Crystal & Symmetry & System & Functional & Cell volume per atom [Å^3/atom] & experiment \\
\hline
antifluorite Mg$_2$Si & - & uniaxial strain ε = +3% along [001] & GGA-PBE & 21.9 & unstrained Mg2Si (Fm-3m): volume 21.22 Å³/atom (diffraction) \\
D022 TiAl$_3$ & - & uniaxial strain ε = -2% along [110] & MACE-MPA-0 (machine-learned potential) & 15.3 & - \\
AlB$_2$N$_2$P & #156 & (0001) plane strained biaxially by -3% & BLYP & 9.6 & - \\
AuCu3-type YIn$_3$ & #221 & (001) plane strained biaxially by -4.5% & GGA-PBE & 23.6 & unstrained YIn3 (Pm-3m): volume 24.33 Å³/atom (diffraction) \\
alpha-LiAlO$_2$ & - & - & PET-OMat-S (machine-learned potential) & 8.3 & LiAlO2 (P41212): volume 10.52 Å³/atom (diffraction) \\
cubic ScN & - & (001) plane strained biaxially by +1.5% & r²SCAN & 11.6 & unstrained ScN (Fm-3m): volume 10.94 Å³/atom (diffraction) \\
phi-AgIn$_2$ & #140 & pressurized to 1 GPa & PET-OMAD-S (machine-learned potential) & 21.4 & AgIn2 (I4/mcm) at ambient pressure: volume 22.17 Å³/atom (diffraction) \\
fcc Cu & - & - & CHGNet 0.3.0 (machine-learned potential) & 11.8 & volume 11.81 Å³/atom (diffraction) \\
calcite LuBO$_3$ & - & - & SevenNet-l3i5 (machine-learned potential) & 11.4 & volume 11.31 Å³/atom (diffraction) \\
rock-salt KCl & #225 & - & GGA-PBEsol & 30.5 & volume 31.08 Å³/atom (298 K, diffraction) \\
Sr3Ga3Si2GeH3 & R3 & - & GGA-PBEsol & 18.3 & - \\
CoCuAl$_2$ & #225 & - & GGA-PBEsol & 12.0 & - \\